Simulation summary

- VCrMoMn (space group P42/mmc): SevenNet-l3i5 (machine-learned potential) formation enthalpy -0.06 eV/atom
- Ge$_{8}$H$_{24}$N$_{6}$NiO$_{4}$ (space group No. 2): hybrid DFT (HSE06) (remark: doubtful: it includes the strain energy of another functional's geometry) formation enthalpy -0.06 eV/atom
- In$_{2}$BSbAs$_{2}$ (space group No. 44): OFR2 (remark: doubtful: it includes the strain energy of another functional's geometry) formation enthalpy 0.08 eV/atom
- Co2Fe5Pd (space group Imm2): HISS computed energy band gap 0.00 eV
- CrPt$_{2}$Al$_{4}$ (space group No. 166): DFT (r2SCAN) a 4.254 angstrom, unit-cell parameter c 20.52 angstrom, crystallographic density D$_{x}$ 8.525 g/cm^3, mean nearest-neighbour (NN) spacing 2.547 angstrom
- NaCl3 (space group R-3m): DSH computed energy band gap 5.37 eV
- ZnCd3S4 (space group P-43m): vdW-DF cell volume per atom 26.0 Å³/atom
- MgAg2SiTe4 (space group I-42m): hybrid DFT (HSE06) computed minimum direct energy gap 1.427 eV, harmonic average of the effective mass of holes over crystal directions 0.303 m_0
- TiCoNiAl (space group No. 216): MVS (remark: doubtful) largest local spin magnetic moment μ$_{spin}$ 1.286 μB
- CrPt$_{4}$Ni$_{3}$ (space group No. 139): DFT-PBEsol formation enthalpy -0.15 eV/atom
- double perovskite barium zinc tungstate: DFT (r2SCAN) cell volume per atom 13.5 Å³/atom; vs experiment: volume 13.37 Å³/atom (diffraction)
- Ir2PbGa2 (space group P63/mmc): MACE-MPA-0 (machine-learned potential) compression modulus 111 GPa
- CdRuGa (space group No. 63), cell parameters taken from MgRuGa: DFT (r2SCAN) mean nearest-neighbour (NN) spacing 2.525 angstrom, average Cd-site bond length (14 nearest neighbors) 2.917 angstrom
- MnFe$_{8}$Pt$_{3}$Pd$_{4}$ (space group No. 99): MACE-MPA-0 (machine-learned potential) (remark: without LO-TO splitting) top zone-centre optical mode 232 1/cm
- Ir$_{2}$HgGa (space group No. 225): DFT (r2SCAN) (remark: doubtful) reflectivity at 589 nm 45.93 %, index of refraction n for 589 nm light 2.895, 589 nm extinction coefficient 2.499
- Mg4NiO5 (space group C2/m), spins parallel: hybrid DFT (HSE06) computed energy band gap 5.21 eV
- SrSiOSe2 (space group P212121): hybrid DFT (HSE06) cell volume per atom 24.2 Å³/atom
- Li4RhO4 (space group I4/m): SevenNet-l3i5 (machine-learned potential) compression modulus 55 GPa
- AsSb2Te4 (space group R-3m): rev-vdW-DF2 cell volume per atom 30.5 Å³/atom
- CdBi$_{2}$S$_{4}$ (space group No. 166): rev-vdW-DF2 cell volume per atom 24.4 Å³/atom
- Cu$_{2}$Ga$_{2}$SiGeSe$_{8}$ (space group No. 5): SevenNet-0+D3(BJ) (machine-learned potential) (remark: without LO-TO splitting) top zone-centre optical mode 374 1/cm
- AgAl$_{6}$Sn (space group No. 123): DFT (r2SCAN) (remark: doubtful) near-Fermi-level density of states (DOS, window half-width ≈ 0.2 eV) 0.395 states/eV per atom
- Sn$_{2}$VSe$_{4}$Te$_{2}$ (space group No. 156): TM (remark: doubtful: it includes the strain energy of another functional's geometry) formation enthalpy -0.23 eV/atom
- CoPtNi2Ge2 (space group P4mm), on the lattice of PdPtNi2Ge2: DFT (r2SCAN) magnetic moment 0.16 μB per atom